compound; symmetry; system; method; remark; highest optical phonon frequency at Γ [cm⁻¹]; experiment
ScBiS2; C2/c, No. 15; -2.4% axial strain in the [010] direction; DFT (LDA); without LO-TO splitting; 381; -
SnGeBi2S5; R3m; -; rVV10; without LO-TO splitting; 257; -
ZrPt; Pmma, No. 51; at the lattice parameters of TiPt; DFT-HSE06; without LO-TO splitting; 270; -
OsAu5; Cmmm; -; DFT-HSE06; without LO-TO splitting; 159; -
Nb2NiSi2; Immm, No. 71; -; SevenNet-0 (machine-learned potential); without LO-TO splitting; 421; -
HfSnSe2Te2; P-3m1, No. 164; -3.6% axial strain in the [0001] direction; rev-vdW-DF2; without LO-TO splitting; 230; -
rubidium dichloroiodide (RbICl2); P63/mmc, No. 194; at the lattice parameters of KICl2; DFT-PBEsol; without LO-TO splitting; 297; -
Zn2SSe; P3m1; at 2 GPa; DFT-PBEsol; without LO-TO splitting; 317; -
Al2B2AsBi3; C2, No. 5; -; DFT-r2SCAN; without LO-TO splitting; 538; -
Sn2SSeTe2; P3m1, No. 156; (0001)-plane biaxial strain: +2%, cell clamped out of plane; rVV10; "doubtful: it relaxed to a cell whose proportions differ from the given one's by over 8%; without LO-TO splitting"; 217; -
delta-WN; P-6m2; +1.5% shear strain between [0001] and [1-100]; DFT-HSE06; without LO-TO splitting; 515; -
MoBiAs; C2/m, No. 12; -; DFT-PBEsol; without LO-TO splitting; 270; -
LaPt4Zn; Cmmm, No. 65; -; MACE-MPA-0 (machine-learned potential); without LO-TO splitting; 212; -
RbInS2; I4/mcm, No. 140; -; PET-OMAD-S (machine-learned potential); without LO-TO splitting; 332; -
Sc2ZnAl3; R-3m; -; DFT-r2SCAN; without LO-TO splitting; 452; -
Ba2HfZrO6; P4/mmm, No. 123; -; DFT-r2SCAN; without LO-TO splitting; 782; -
two-layer pseudowollastonite (calcium metasilicate); C2/c, No. 15; -; DFT-PBEsol; without LO-TO splitting; 1143; -
LiCd2GaS4; I-42m, No. 121; -1.5% (001) biaxial strain; HSE03; without LO-TO splitting; 343; -
TiPt2Se4Te2; P-3m1; -1% uniaxial strain along [11-20]; r²SCAN+D3(BJ); without LO-TO splitting; 281; -
Cu2HgZrSe2Te2; Fmm2, No. 42; +2% (100) biaxial strain; DFT-PBEsol; without LO-TO splitting; 247; -
Ti3Ge; Pm-3m; -; optPBE-vdW; without LO-TO splitting; 232; -
AlSnTe3; P-31m, No. 162; -; optPBE-vdW; without LO-TO splitting; 258; -
ScNb2Mn3; P4/mmm, No. 123; -; DFT-HSE06; without LO-TO splitting; 233; -
Zn7S5Te2; R3m, No. 160; -; PET-MAD-S 1.6 (machine-learned potential); without LO-TO splitting; 337; -
W2O2I7Br; P1, No. 1; -; rVV10; without LO-TO splitting; 779; -
Sc2CH2; P-3m1, No. 164; +0.5% (0001) biaxial strain; DFT-PBEsol; without LO-TO splitting; 1143; -
Cd2Zn3S3Se2; Imm2, No. 44; -; DFT-PBEsol; without LO-TO splitting; 305; -
TaMoRu4Pt2; I4/mmm, No. 139; -; DFT-HSE06; without LO-TO splitting; 261; -
Pt4Pd3Si; I4/mmm, No. 139; -; DFT-r2SCAN; without LO-TO splitting; 250; -
CrB-type calcium monosilicide; -; uniaxial ε_[100] = -3%, ε_⊥ = 0; DFT-HSE06; without LO-TO splitting; 394; CaSi (Cmcm): highest zone-centre phonon 355.9 cm⁻¹ (film, micro-Raman at room temperature)
HgZn2Te3; P3m1; +2.4% shear strain between [1-100] and [11-20]; PET-OMAD-S (machine-learned potential); without LO-TO splitting; 184; -
LaHfRh2; P4/mmm; -; DFT-r2SCAN; without LO-TO splitting; 171; -